{"formula": "Cr4MoCAs4", "sg": "P3m1", "xc": "PBE", "atomic volume [Å³ per atom]": 13.3}
{"formula": "Zr2VN3", "sg": "C2/m", "case": "(001) biaxial strain, ε = -1%", "xc": "MACE-MPA-0 (machine-learned potential)", "atomic volume [Å³ per atom]": 11.2}
{"formula": "Ti2HfCN2", "sg": "I4mm", "case": "(001) biaxial strain, ε = +1.2%", "xc": "PBEsol", "atomic volume [Å³ per atom]": 10.5}
{"formula": "CdSnF6", "sg": "R-3", "case": "(0001) biaxial strain, ε = +4.5%", "observed": "unstrained CdSnF6 (R-3): volume = 15.06 Å³/atom (diffraction)", "xc": "PET-MAD-S 1.6 (machine-learned potential)", "remark": "doubtful: it relaxed to a cell whose proportions differ from the given one's by over 8%", "atomic volume [Å³ per atom]": 15.8}
{"formula": "TaSiC2", "sg": "P3m1", "xc": "SevenNet-l3i5 (machine-learned potential)", "atomic volume [Å³ per atom]": 12.3}
{"formula": "MnMoP2", "sg": "P-6m2", "case": "at 3 GPa", "xc": "PBEsol", "atomic volume [Å³ per atom]": 12.9}
{"formula": "Cd2Hg2SeSTe2", "sg": "Pmm2", "xc": "PBE+D3(BJ)", "atomic volume [Å³ per atom]": 31.3}
{"formula": "LuSi2NbO8", "sg": "I-4m2", "case": "(001) biaxial strain, ε = -1.5%", "xc": "SevenNet-l3i5+D3(BJ) (machine-learned potential)", "atomic volume [Å³ per atom]": 10.7}
{"formula": "IrPt2NiGe2", "sg": "P-4m2", "xc": "PBE", "atomic volume [Å³ per atom]": 14.9}
{"formula": "KGdAsP", "sg": "P2_12_12_1", "xc": "PBE+U", "atomic volume [Å³ per atom]": 29.0}
{"formula": "WTi2VS8", "sg": "Cmm2", "xc": "LDA", "atomic volume [Å³ per atom]": 17.7}
{"formula": "baddeleyite-type TiO2", "sg": "P21/c", "observed": "volume = 8.68 Å³/atom (diffraction)", "xc": "MACE-MPA-0+D3(BJ) (machine-learned potential)", "atomic volume [Å³ per atom]": 9.7}
{"formula": "Li2ZnSnS4", "sg": "Pmn2_1", "xc": "PBE", "atomic volume [Å³ per atom]": 21.9}
{"formula": "Zr3TiO8", "sg": "Pmm2", "xc": "rigid-ion Morse (force field)", "atomic volume [Å³ per atom]": 11.3}
{"formula": "TaRuGe", "sg": "P4/nmm", "xc": "MACE-MPA-0 (machine-learned potential)", "atomic volume [Å³ per atom]": 16.6}
{"formula": "InFeO3", "sg": "R32", "case": "uniaxial [0001] strain of +1.5%", "observed": "unstrained InFeO3 (P63/mmc): volume = 11.67 Å³/atom (296 K, diffraction)", "xc": "SevenNet-0 (machine-learned potential)", "atomic volume [Å³ per atom]": 12.0}